{"compound": "trigonal Co5Ir2Pt3", "space_group": "No. 156", "system": "(0001)-plane biaxial strain: +2.25%", "method": "PBEsol", "cell volume per atom [A^3/atom]": 13.2}
{"compound": "hcp elemental ruthenium", "method": "LDA", "calculated band gap [eV]": 0.00, "expt.": "band gap = 0 eV (a metal, no gap)"}
{"compound": "hexagonal BaBi", "space_group": "No. 194", "method": "PBEsol", "lowest ω_opt(Γ) (< 0 if imaginary) [cm⁻¹]": -66.91}
{"compound": "tetragonal AlBiHfPt2Zr", "space_group": "No. 82", "system": "-1% [001] uniaxial strain", "method": "HSE06", "calculated E_g (direct) [eV]": 1.172}
{"compound": "monoclinic C2H4N2O2", "space_group": "No. 14", "system": "at 3 GPa", "method": "rVV10", "calculated band gap [eV]": 3.25}
{"compound": "cubic CoFeTaTi", "space_group": "No. 216", "method": "r2SCAN", "transverse elastic wave velocity in the polycrystal [km s⁻¹]": 2.884, "Debye temperature derived from elastic moduli [K]": 399.5}
{"compound": "rhombohedral Li3S3TeV", "space_group": "No. 160", "method": "PBEsol", "remark": "without LO-TO splitting", "highest-frequency Γ mode without LO–TO splitting [cm⁻¹]": 515}
{"compound": "Fe5PtPdNi", "space_group": "Immm", "method": "EAM (force field)", "bulk modulus B [GPa]": 149}
{"compound": "hexagonal Pd2ZnZr", "space_group": "No. 194", "method": "PBEsol", "formation energy [eV atom⁻¹]": -0.66}
{"compound": "tetragonal Mo2NbW5", "space_group": "No. 139", "method": "optB88-vdW", "electronic DOS in a window of about ±0.4 eV centered on the Fermi energy [states/eV per atom]": 0.476}
{"compound": "rhombohedral NbS9TeW4", "space_group": "No. 160", "method": "BEEF-vdW", "electronic DOS in a window of about ±0.4 eV centered on the Fermi energy [states/eV per atom]": 0.187}
{"compound": "monoclinic KS8", "space_group": "No. 12", "system": "at 1.5 GPa", "method": "PBEsol", "calculated band gap [eV]": 0.00}
{"compound": "tetragonal CN3VZr3", "space_group": "No. 123", "system": "constrained to the Zr3HfCN3 lattice", "method": "MS-PBEl", "magnetic moment per atom [μB per atom]": 0.26}
{"compound": "Ni4Au3", "space_group": "I4/mmm", "system": "spins ferromagnetic", "method": "LDA", "electronic DOS in a window of about ±0.4 eV centered on the Fermi energy [states/eV per atom]": 1.318, "near-E_F spin polarization [%]": -46.40, "largest local magnetic moment (spin contribution) [μB]": 0.477}
{"compound": "orthorhombic Fe3Ni2Pt", "space_group": "No. 65", "method": "PBEsol", "electronic DOS in a window of about ±0.2 eV centered on the Fermi energy [states/eV per atom]": 0.625, "near-E_F spin polarization [%]": -39.42, "largest local magnetic moment (spin contribution) [μB]": 2.698}
{"compound": "monoclinic AlAs3In2", "space_group": "No. 8", "method": "mBJ", "calculated E_g (direct) [eV]": 1.226}
{"compound": "monoclinic C14H8Te2", "space_group": "No. 14", "method": "r²SCAN+D3(BJ)", "G_VRH [GPa]": 4.25, "polycrystalline Young's modulus (Hill) [GPa]": 10.98, "ν_VRH": 0.293}
{"compound": "monoclinic Ba3Pd4SrTe4", "space_group": "No. 5", "method": "r2SCAN", "minimum distance from Te to its nearest neighbors [Å]": 2.684, "d_max from Te to its first coordination shell [Å]": 2.730}
{"compound": "triclinic C6H2B2Cl2Se4", "space_group": "No. 2", "system": "at 2 GPa", "method": "DD-RSH-CAM", "calculated band gap [eV]": 4.70}
{"compound": "rhombohedral Li2NaRh3S6", "space_group": "No. 148", "system": "uniaxial ε_[0001] = +1.6%, ε_⊥ = 0", "method": "PBEsol", "electron effective mass m* [m₀]": 0.38}
{"compound": "orthorhombic Ta3Ti2W3", "space_group": "No. 71", "system": "+1.6% [001] uniaxial strain", "method": "HISS", "calculated band gap [eV]": 0.00}
{"compound": "orthorhombic BrI", "space_group": "No. 63", "system": "initial space group Cmc21", "method": "PET-OMAD-S (machine-learned potential)", "remark": "doubtful: it includes the strain energy of another functional's geometry", "total energy with respect to the Cmcm structure [meV atom⁻¹]": 0.10}
{"compound": "trigonal C5MoSi3Ta", "space_group": "No. 156", "method": "r2SCAN", "ρ [g cm⁻³]": 6.035, "mean nearest-neighbor separation [Å]": 1.941, "cell length a [Å]": 3.146, "lattice constant c [Å]": 13.52, "average nearest-neighbor distance at the 4-coordinate Mo site [Å]": 2.054}
{"compound": "tetragonal AlNi2Ta", "space_group": "No. 123", "method": "PET-OMat-S (machine-learned potential)", "formation energy [eV atom⁻¹]": -0.43}